Simulation summary

Crystal & Symmetry & Case & Theory & Calculated band gap [eV] & lab value \\
\hline
Sn3PtS8 & R-3m & - & r2SCAN & 1.17 & - \\
Ga2AlAsSb2 & Imm2 & (010) surface, 8.6 Å film & HSE06@PBE & 1.29 & - \\
red copper oxide (Cu$_2$O) & No. 224 & - & PBEsol & 0.53 & band gap = 2.1 eV (298 K) \\
2H-niobium(IV) selenide & - & freestanding sheet, 1L nanosheet & rev-vdW-DF2 & 0.00 & bulk NbSe2 (P63/mmc): band gap = 0 eV (a metal, no gap) \\
(100)-oriented MgZnF$_4$ surface & No. 65 & d$_{slab}$ = 6.7 Å & PBEsol & 4.31 & - \\
TaPt$_3$S$_8$ & - & freestanding sheet & PBEsol & 0.00 & - \\
H$_2$NiO$_2$ & No. 164 & freestanding sheet, 1L nanosheet & r2SCAN & 1.85 & bulk H2NiO2 (P-3m1): band gap = 3.5 eV (powder, UV-Vis diffuse reflectance edge) \\
lonsdaleite elemental silicon & - & - & r2SCAN & 0.61 & band gap = 1.2 eV (4-layer polytype, optical transmission) \\
BiVP$_2$Br$_2$ & No. 6 & freestanding sheet, 2 ML & HSEsol & 0.00 & - \\
niobium disilicide (NbSi$_2$) & - & (0001) thin film, t ≈ 9 Å, outermost Nb atoms replaced with Ta & LDA & 0.00 & - \\
(110)-oriented HfTaC$_2$ surface & No. 123 & d$_{slab}$ = 4.5 Å & PBE & 0.00 & - \\
rock-salt ScN & Fm-3m & - & r2SCANh & 0.93 & band gap = 0.9 eV \\